Calculated properties

Within GGA-PBEsol, Cu3Mo2O9 [P-1] (remark: doubtful: the cells may be in different spin or electronic states, so their differences needn't come from the stated change) is found to have an average DOS within approximately ±0.4 eV of the Fermi level of 0.227 states/eV per atom, a spin polarisation near the Fermi level of -10.42 % and a largest atomic spin magnetic moment of 0.502 Bohr magnetons. In experiments on Cu3Mo2O9 (monoclinic P2_1/m, P21/m), the ordered moment is 0.69 μB (for Cu, 1.6 K, neutron powder diffraction).
Within r2SCAN+SOC, Al5Ir [I4/mcm, No. 140] is found to have an average DOS within approximately ±0.4 eV of the Fermi level of 0.274 states/eV per atom.